Ba7Y3C2 in Cmmm, on the lattice of Ba7Y3O2
functional: HSE06 hybrid DFT
theoretical VBM–CBM gap: 0.00 eV

Al4BN4As in R3m, external pressure of 1 GPa
functional: DFT (PBEsol)
theoretical VBM–CBM gap: 0.00 eV

HfZrPt2Pd4 in P4/mmm
functional: HSE06 hybrid DFT
theoretical VBM–CBM gap: 0.00 eV

PdAlF6 in C2/m, on the lattice of PdInF6
functional: mTASK
theoretical VBM–CBM gap: 0.00 eV

MoFeIrGe (molybdenum iron iridium germanide) in F-43m
functional: r2SCAN meta-GGA
remark: not the ground state
theoretical VBM–CBM gap: 0.00 eV

CsRbPb2Br6 in P4/mmm, +1.2% shear strain between [110] and [001]
functional: HSE06 hybrid DFT
theoretical VBM–CBM gap: 2.29 eV

Cs2AgBiCl6 double perovskite in Fm-3m
functional: evGW0@r²SCAN
theoretical VBM–CBM gap: 3.35 eV
observed: band gap 2.5 eV (single crystal, diffuse reflectance)

Ta6Sn2As (tantalum tin arsenide) in P-62m
functional: HSE06 hybrid DFT
theoretical VBM–CBM gap: 0.00 eV

VFe2Sn3 intermetallic in Cmmm
functional: PBEsol+DMFT
theoretical VBM–CBM gap: 0.00 eV

In2GaAlN4 (indium gallium aluminum nitride) in Amm2, ε_[100] = -0.5%, uniaxial
functional: HSE06 hybrid DFT
theoretical VBM–CBM gap: 1.87 eV

NaIn4I5 (sodium indium iodide) in R-3m, (0001) in-plane biaxial strain of +1.2%
functional: PBE0
theoretical VBM–CBM gap: 2.70 eV

Au2SnSb2 (gold tin antimonide) in R-3m, (0001) in-plane biaxial strain of +1.5%
functional: r2SCAN meta-GGA
theoretical VBM–CBM gap: 0.00 eV